1. NbSi2Ti (space group R-3m): LAK theoretical band gap 0.00 eV
2. Ni3TeO6 (space group R3): DFT (PBE) largest local magnetic moment (spin contribution) 1.577 μB; vs experiment: ordered moment 2.03 μB (for Ni, neutron powder diffraction)
3. AuCu3-type Ga3Sc, lattice parameters set to ScAl3 values: revPBE density of states within about 0.2 eV of the Fermi energy 0.463 states/eV per atom, Fermi velocity averaged over the Fermi surface 5.963 10⁵ m/s
4. Cd3Se2Te (space group P3m1), +3% biaxial strain parallel to (0001): B3LYP theoretical minimum direct band gap 1.204 eV